{"compound": "Nb6MoSn", "space_group": "Pm-3", "method": "PET-MAD-S 1.6 (machine-learned potential)", "V/N [Å3/atom]": 18.4}
{"compound": "Sr2Ta2O7", "space_group": "Cmcm", "system": "at 10 GPa", "method": "DFT (r2SCAN)", "V/N [Å3/atom]": 13.0, "measured": "Sr2Ta2O7 (Cmc21) at ambient pressure: volume 13.84 Å³/atom (diffraction)"}
{"compound": "Rb2PtC2", "space_group": "P-3m1", "method": "DFT (r2SCAN)", "V/N [Å3/atom]": 26.3, "measured": "volume 26.08 Å³/atom (diffraction)"}
{"compound": "BaRuP", "space_group": "P4/nmm", "method": "DFT (PBEsol)", "V/N [Å3/atom]": 26.2}
{"compound": "Co4Sb3AsS4", "space_group": "P1", "method": "PET-OMat-S+D3(BJ) (machine-learned potential)", "V/N [Å3/atom]": 15.6}
{"compound": "Ca2Zn2SiGa", "space_group": "P-6m2", "method": "DFT (PBEsol)", "V/N [Å3/atom]": 20.4}
{"compound": "nine-layer rhombohedral BaRuO3", "method": "vdW-DF3-opt1", "V/N [Å3/atom]": 13.5, "measured": "volume 13.78 Å³/atom (diffraction)"}
{"compound": "Hf2TiS3Se3", "space_group": "R3", "method": "rVV10", "V/N [Å3/atom]": 23.2}